Cu₂InGaO₄ [P-3m1]; MACE-MPA-0 (machine-learned potential); atomic volume: 13 Å3/atom
SnZn₃Hf₄O₁₂ [Im-3]; SevenNet-l3i5 (machine-learned potential); E_f: -2.6 eV atom⁻¹
VMoNi₄ [C2/m]; PBE; E_f: -0.2 eV atom⁻¹
Sn4S5Se2Te [Cm], P substituting for Se, 1 in 4; PBE; substitution energy E_sub: 1.6 eV
SnSiC₂ [Imm2]; PET-MAD-S 1.6 (machine-learned potential); maximum zone-centre phonon frequency ω_max of the modelled cell: 819.4 cm^-1
MgHgSeTe [R3m], (11-20) surface, 8.9 Å film; PBE (remark: doubtful: it includes the strain energy of another functional's geometry); γ_surf: 0.2 J m⁻²
Al₄SnSiO₁₀ [Amm2]; PBEsol; formation energy referenced to the Cmcm phases of Al₂SiO₅ and Al₂SnO₅: 15.16 meV per atom
SnSi₄Ge₂C₃ [Imm2]; PBE; atomic volume: 15 Å3/atom
PtPdNi₂Si₂Ge₂ [Pm]; PBE; density of states within about 0.4 eV of the Fermi energy: 0.324 states/eV per atom
NaSr3IrO6 [R-3c]; MACE-MPA-0 (machine-learned potential); atomic volume: 15 Å3/atom [observed: volume 14.08 Å³/atom (diffraction)]
TaNbVN3 [P3m1], neutral N vacancy (next to 3 Nb and 3 V), 24-atom cell; PBE; mean outward relaxation of the nearest neighbours around the defect: 0.029 Å; largest displacement magnitude among host-lattice atoms: 0.068 Å
AgCuO₂ [C2/m], (010) surface plane, t_film = 7.1 Å; SevenNet-l3i5 (machine-learned potential); γ_surf: 1.3 J m⁻²
LiIrGa₂, (110) film, ca. 8 Å thick; PBEsol; vacuum work function: 4.1 eV
chalcopyrite magnesium silicon nitride [I-42d], (110) surface plane, t_film = 9.8 Å; PET-OMat-S+D3(BJ) (machine-learned potential); γ_surf: 2.5 J m⁻²
MoGeSi [Cmcm], (001) surface, 7.0 Å film; r2SCAN; vacuum work function: 4.3 eV
carborundum (SiC) [P3m1], (11-20) surface plane, t_film = 9.3 Å; HSE06 (remark: doubtful: the step to a band edge, which was taken from another method's bands, may not hold here); vacuum work function: 4.8 eV [observed: SiC (phase not stated): work function 3.5 eV (apparent (Richardson) work function, thermionic emission)]
HfZrGe₂O₈ [I-4]; HSE06@PBE; calculated largest eigenvalue gap in the neighborhood of the Fermi level: 5.891 eV; calculated electronic gap between occupied and empty levels: 5.891 eV
silver gallate (AgGaO₂) [I-42d]; MACE-MPA-0 (machine-learned potential); softest optical mode frequency at q = 0 (negative if unstable): 32.83 cm^-1
Ge₂Si [C2/m], (100) surface plane, film thickness: 6.0 Å, termination: H; PBE; E_vac − E_VBM: 4.6 eV
GST-225 (Ge₂Sb₂Te₅) [Cm], (010) surface plane, t_film = 12.2 Å; HSE06; CBM depth below vacuum: 4.1 eV
alpha-bismuth trioxide [P2₁/c], (100) surface plane, t_film = 10.8 Å; PBE+D3; CBM depth below vacuum: 2.0 eV
KNaPb₇ [P3m1]; PBE; atomic volume: 36 Å3/atom
Mg₂AsI [P3m1]; HSE06@PBE; calculated band gap Eg: 2.4 eV
Ge₄CoSi₁₁ [Cm], distant pair; PBE (remark: doubtful: it includes the strain energy of another functional's geometry); binding energy Eb of the defect pair (negative for attraction): -0.277 eV
WMoSi₄ [P-1]; PBEsol; density of states within about 0.4 eV of the Fermi energy: 0.124 states/eV per atom
Ag₂CuSn [P2₁/m], (010) surface plane, t_film = 9.1 Å; PBEsol; density of states within about 0.2 eV of the Fermi energy: 0.269 states/eV per atom
alpha-magnesium dihydride, (100) surface plane, t_film = 6.8 Å; r²SCAN+D3(BJ); E_vac − E_VBM: 6.3 eV
rubidium graphite (RbC₈) [P6/mmm], (10-10) surface plane, t_film = 8.5 Å; LDA; γ_surf: 3.1 J m⁻²
Ta3NbC4 [Cmmm], Mo substituting for Ta (site 2 of 2), 1 in 12; r2SCAN; substitution energy E_sub: 1.7 eV
stishovite (SiO2) [P42/mnm], N substituting for O, under -3.6% of biaxial strain in the (001) plane, 1 in 16; PBE; lattice parameter a: 4.081 Å; c: 2.762 Å; average of the 3 shortest interatomic distances from the doping site: 1.790 Å; ΔV_atom/V_atom: 0.482 %
CdPtF₆ [R-3], neutral cadmium-on-platinum antisite (Cd_Pt), 32-site supercell; LDA (remark: doubtful); M_tot per cell: 0.000 μB; maximum local spin moment: 0.000 μB
NaI [Fm-3m]; PBEsol; static dielectric constant κ: 7 [observed: static permittivity 7.28 (298 K)]